DFT-r2SCAN run on Mn3Co3Pt2 (P4mm), -2.4% uniaxial strain along [110] (remark: not the ground state) finished: theoretical band gap = 0.00 eV
GFN1-xTB (tight binding) run on Ge2Si3C5 (P3m1), +1.5% biaxial strain in the (0001) plane finished: theoretical band gap = 2.71 eV
DFT-HSE06 run on ordered Sn0.25Ge0.25Si0.5O2 (Immm) finished: theoretical band gap = 4.53 eV
DFT-PBEsol run on NiCuAl2 (P4/mmm), +3% uniaxial strain along [001], other dimensions held finished: theoretical band gap = 0.00 eV
PBE0 run on GeO2 (I4_1/amd) finished: theoretical band gap = 5.05 eV; vs expt.: GeO2 (amorphous): optical gap = 5.63 eV
TPSS run on orthorhombic RuTe2, +3.6% axial strain along [100] at fixed cross-section finished: theoretical band gap = 0.21 eV; vs expt.: unstrained RuTe2 (Pa-3): band gap = 0.39 eV (single crystal, optical absorption)
PBE0+D3(BJ)-ATM run on ZrPtSi (Pnma), -1.5% biaxial strain in the (001) plane finished: theoretical band gap = 0.00 eV
DFT-HSE06 run on 2H-SnS2, ε_biax = -1.2% in the (0001) plane finished: theoretical band gap = 2.16 eV; vs expt.: unstrained SnS2 (berndtite, P-3m1): band gap = 2.1 eV
PBE0@PBE run on ordered Hf0.5Zr0.5S2, freestanding sheet finished: theoretical band gap = 2.91 eV
HSE06@PBE run on K6ZnS4 (P63mc), -1.5% uniaxial strain along [11-20] finished: theoretical band gap = 3.09 eV
GW (G₀W₀@LDA) run on HfPtS4 (P2/m), +0.8% biaxial strain in the (100) plane (remark: doubtful: the step to a band edge, which was taken from another method's bands, may not hold here) finished: theoretical band gap = 1.27 eV
DFT-PBE run on ordered Zr0.5Ti0.5GeSe4 (Immm) finished: theoretical band gap = 0.00 eV